DFT-LDA gives monoclinic NbSnTe₄ (C2/m) (remark: doubtful: it includes the strain energy of another functional's geometry) a formation energy of -0.2 eV per atom. PET-OMat-S (machine-learned potential) predicts that rhombohedral Ta₂RuCo₃ (R-3m) has an elastic constant C44 of 104.5 GPa, a Poisson's ratio (Hill average) of 0.304, a longitudinal speed of sound in a polycrystal of 5.379 km/s, a transverse speed of sound in a polycrystal of 2.857 km/s and an elastic Debye temperature of 400.2 K. GGA-PBEsol gives HfRh4Ag2Si (P4/mmm) a density of states within about 0.2 eV of the Fermi level of 0.590 states/eV per atom, a shear modulus (Hill average) of 51.20 GPa, a Young's modulus (Hill average) of 142.2 GPa, an elastic constant C11 of 283.6 GPa, an elastic constant C12 of 144.6 GPa and an elastic constant C13 of 203.7 GPa. r2SCAN meta-GGA predicts that orthorhombic HfTiTl₄Al₆ (Pmm2) has a density of states within about 0.4 eV of the Fermi level of 0.436 states/eV per atom and an energy relative to the I-42m order of -0.868 meV/atom. HISS gives hexagonal SrAg₄Zn (P-6m2) (biaxially strained by +1% in the (0001) plane) a volume of 22 Å³ per atom. GGA-PBEsol predicts that rhombohedral PdHg₆ (R-3m) has a theoretical band gap of 0.0 eV. Experimentally, SnF4 (I4/mmm) at ambient pressure has a volume of 13.01 Å³/atom (diffraction). rVV10 gives SnF4 (C2/c) (at 3 GPa) a volume of 11 Å³ per atom. HSE06+D3(BJ) gives 2H-niobium diselenide (P6₃/mmc) (+3% [1-100] uniaxial strain) a density of states within about 0.2 eV of the Fermi level of 0.741 states/eV per atom, an energy relative to the unstrained cell of 7.909 meV/atom and a uniaxial stress, positive in tension of 4.423 GPa.